Compound, System, Functional, Remark, Highest-frequency Γ mode without LO–TO splitting [cm-1], expt.
monoclinic HfO₂, +2% uniaxial strain along [001], r2SCAN meta-GGA, without LO-TO splitting, 782, unstrained HfO2 (P21/c): highest zone-centre phonon 773 cm⁻¹ (Raman scattering)